Computed values

compound  space group  system  functional  remark  result  experimental value
ordered W0.5Mo0.5Se0.5S1.5  P3m1  electron carriers  HSE06 + SOC  -  highest power factor over relaxation time (with a coefficient of at least 100 microvolt per K, 300 K) 4.4 ×10¹⁰ W/(m K² s); highest power factor over relaxation time (with a coefficient of at least 100 microvolt per K, 600 K) 8.7 ×10¹⁰ W/(m K² s)  -
ordered Bi2Te2.5S0.5  Cm  hole carriers  HSE06 + SOC  -  Seebeck coefficient at 300 K (doping 1e+21 per cm³) 33 μV/K  -
Co(CO3)(O2)  P1  -  r²SCAN+U+rVV10  -  formation energy -0.95 eV per atom  -
rhombohedral GST-124  -  -  HSE06 + SOC  -  undoped Seebeck coefficient (900 K) 41 μV/K  -
CaCo0.5Mg0.5Si2O6  C2/c  random substitutional alloy  r²SCAN+U  -  mixing energy -0.2 meV/atom; interaction parameter -0.007 eV per shared site; net spin moment 0.00 μB/atom  -
TeSe  P1  -  HSE06 + SOC  -  undoped Seebeck coefficient (600 K) -33 μV/K  -
SiAsS3  C2/m  -  r²SCAN + SOC  -  undoped Seebeck coefficient (900 K) 117 μV/K  -
Li8Ta2O9  P-1  Ta on Li's site, site 2i at 0.29 0.63 0.05, in the growth that favours it most  r²SCAN with HSE06 band edges  further charges may be stable  formation energy with Fermi level in mid gap -2.40 eV  -
Ge7Si25  P1  -  r²SCAN + SOC  The undoped crystal's own electrons and holes change the coefficient by 10 μV/K or more up to 10¹⁸ per cm³ at 600 K and up to 10¹⁹ at 900 K, and the second set's often at heavier doping and lower temperature too. Those values hang on the gap, and on giving electrons and holes the same relaxation time. r2SCAN usually makes a gap too narrow. HSE06 gives these bands a gap of 1.03 eV  undoped Seebeck coefficient (third, 300 K) -413 μV/K; undoped Seebeck coefficient (third, 900 K) -33 μV/K  -
Ti4VMn  C2/m  -  r²SCAN + SOC  -  magnetic anisotropy constant 0.0088 MJ/m³; magnetic anisotropy energy 0.0026 meV per magnetic atom; magnetic anisotropy field 0.11 T; magnetic hardness parameter 0.50; bound on the energy product 9 kJ/m³  -
Ba3Ti2O7  Fmm2  carbon at the oxygen position (CO), at (0.24, 0.09, 0.27), Wyckoff 16e, for the growth condition that minimizes the defect's E_f  r²SCAN with HSE06 band edges  -  formation energy with Fermi level at valence band top (charge +4) -6.96 eV; formation energy with Fermi level at valence band top (charge +3) -4.06 eV  -
Ca2SnO4  Pbam  interstitial Sn, in the growth that favours it most  r²SCAN with HSE06 band edges  further charges may be stable  formation energy with Fermi level at valence band top (charge +2) -0.64 eV  -
Rb2TbYO4  P-3m1  Gd on Tb's site, in the growth that favours it most  r²SCAN with HSE06 band edges  -  formation energy with Fermi level in mid gap 0.01 eV  -
NiPdAuIn  Pmmm  -  r2SCAN meta-GGA  -  field gradient Vzz (Au) -13.5 ×10²¹ V/m²; field gradient's asymmetry (Au) 0.32; quadrupole coupling size (Au) 178 MHz; highest NQR line (Au) 90.6 MHz  -
AgAuSe4  P21/m  197Au nuclear gamma resonance (NGR) spectrum  r²SCAN+rVV10  -  quadrupole splitting (Au) 2.35 mm/s; field gradient Vzz (Au) 22.1 ×10²¹ V/m²; field gradient's asymmetry (Au) 0.10  -
Lu2Si2O7 (lutetium disilicate)  P43212  -  r2SCAN meta-GGA  signs depend on the cell's orientation  Pockels coefficient (r41) 0.02 pm/V  -
Sr2Sn3O8  C2/m  hole carriers  HSE06 + SOC  -  highest power factor over relaxation time (300 K) 13 ×10¹⁰ W/(m K² s); highest power factor over relaxation time (600 K) 21 ×10¹⁰ W/(m K² s); highest power factor over relaxation time (900 K) 24 ×10¹⁰ W/(m K² s)  -
La2Fe5B4  C2/m  -  r²SCAN + SOC  -  orbital moments (spins along [0.69 0 1], La) -0.007 μB; orbital moments (spins along [2 0 −3], La) -0.006 μB  -
Fe3F8·2H2O  P-1  -  r²SCAN+U shifted to the HSE06 gap  -  efficiency of an ideal solar cell 0.5 μm thick by direct absorption 8.4 %  -
Ga5As3Se3  Pmm2  -  r²SCAN+rVV10  -  rms displacement at 298 K (Ga, a) 0.100 Å; rms displacement at 298 K (Ga, b) 0.096 Å; rms displacement at 298 K (Ga, c) 0.102 Å; rms displacement at 298 K (As, a) 0.090 Å; rms displacement at 298 K (As, b) 0.090 Å; rms displacement at 298 K (As, c) 0.092 Å  -
BaSrCa2Au  P4/mmm  -  r2SCAN meta-GGA  -  net spin moment (with spin-orbit coupling) 0.01 μB per formula unit  -
Ir2Al8Si  C2/m  -  r2SCAN meta-GGA  -  electrons outside the atoms per formula unit 0.51  -
MnRh2As  Immm  -  r²SCAN + SOC  -  orbital moments (spins along a, Mn) 0.023 μB; orbital moments (spins along a, Rh) 0.002 μB; orbital moments (spins along c, Mn) 0.028 μB; orbital moments (spins along c, Rh) 0.007 μB  -
ordered Hg0.5Zn0.5F3  P-1  -  r2SCAN meta-GGA  -  field gradient Vzz (Hg) -20.0 ×10²¹ V/m²; field gradient's asymmetry (Hg) 0.06; quadrupole coupling size (Hg) 188 MHz; highest NQR line (Hg) 93.8 MHz  -
Ca3Mn2Ir2O12  P1  193Ir nuclear gamma resonance (NGR) spectrum  r2SCAN meta-GGA  -  mean isomer shift against Ir metal 0.03 mm/s  -
MoMnAlC  P-3m1  -  r²SCAN + SOC  -  orbital moments (spins along c, Mn) 0.021 μB; orbital moments (spins along a, Mn) 0.018 μB  -
rhombohedral perovskite lanthanum gallium oxide  -  nitrogen at the oxygen position (NO), growth conditions most conducive to defect formation  r²SCAN with HSE06 band edges  -  formation energy with Fermi level at valence band top (charge +2) 0.04 eV  -
Ta2Pt3Zn  P4/mmm  -  r2SCAN meta-GGA  -  field gradient Vzz (Ta) 3.93 ×10²¹ V/m²; quadrupole coupling size (Ta) 301 MHz; highest NQR line (Ta) 64.5 MHz  -
WO2 (tungsten(IV) oxide)  I41md  -  r2SCAN meta-GGA  -  energy above hull 35 meV/atom; cohesive energy 6.62 eV/atom; states at Fermi level 0.14 per eV per atom; unenhanced Sommerfeld coefficient 0.96 mJ/(mol K²); density 10.71 g/cm³; formation energy with spin-orbit coupling -2.049 eV/atom  WO2 (P21/c): cohesive energy 6.71 eV per atom (heats of formation), density 10.8 g/cm³, formation enthalpy -589.5 kJ/mol (298.15 K)
NZP-type SrZr4(PO4)6  -  at T = 300 K  r2SCAN meta-GGA  -  lattice thermal conductivity within one 100 nm grain (a) 1.2 W/(m K); lattice thermal conductivity within one 100 nm grain (b) 1.2 W/(m K); lattice thermal conductivity within one 100 nm grain (c) 1.1 W/(m K)  -
MgZr3Mn2  P4/mmm  -  r²SCAN + SOC  -  orbital moments (spins along c, Mn) -0.004 μB; orbital moments (spins along a, Mn) -0.001 μB  -
CaMn2O4  Pbcm  -  r2SCAN meta-GGA  -  Neel temperature 184 K; mean field temperature 277 K; Curie Weiss temperature -116 K; magnon bandwidth 53 meV; fastest magnon speed 9.2 km/s  Néel temperature 217 K